Simulation summary

- TaNb2Mo3 (P4/mmm): r2SCAN meta-GGA resistivity at 300 K 4.9 μΩ cm
- IrPtCu2Al4 (P3m1): PET-OMat-S (machine-learned potential) lowest optical phonon at the zone centre (negative if imaginary) 72.79 cm⁻¹
- Ag2MnSnSe4 (I-42m): SevenNet-l3i5 (machine-learned potential) (remark: without LO-TO splitting) highest zone-center phonon 207 cm-1
- Ga5P3Se3 (Pmm2): DFT (PBEsol) (remark: doubtful) static dielectric constant 12.4
- C54 TiSi2 (Fddd), [100] axis strained uniaxially by -2.4%: HSE06 hybrid DFT calculated band gap 0.00 eV [measured: unstrained TiSi2 (Fddd): band gap = 0 eV (a metal, no gap)]
- CuAgAl2Se2Te2 (P1): SG4 volume 25.2 Å³/atom
- AlBNAs (Pmm2), on the lattice of AlBNP: DFT-LDA calculated band gap 0.00 eV
- Pb4SnS3Se2 (I4mm): PET-OMAD-S (machine-learned potential) bulk modulus 52 GPa
- ordered Mg2PdGa0.5Al0.5 (P-6m2): HSE06 hybrid DFT (remark: doubtful: it includes the strain energy of another functional's geometry) formation energy -0.58 eV/atom
- Y3Zr2N4 (P-3m1): DFT (PBEsol) lowest optical phonon at the zone centre (negative if imaginary) 61.09 cm⁻¹
- Y2NiAg (Amm2), +6.75% shear, axes [001] and [100]: r2SCAN-L density of states within about 0.2 eV of the Fermi level 0.690 states/eV per atom, mean Fermi velocity 3.807 10⁵ m/s, energy relative to the unstrained cell 8.183 meV/atom, shear stress 1.756 GPa
- ordered CdS0.5Se0.25Te0.25 (I-4): PET-MAD-S 1.6 (machine-learned potential) formation energy -0.73 eV/atom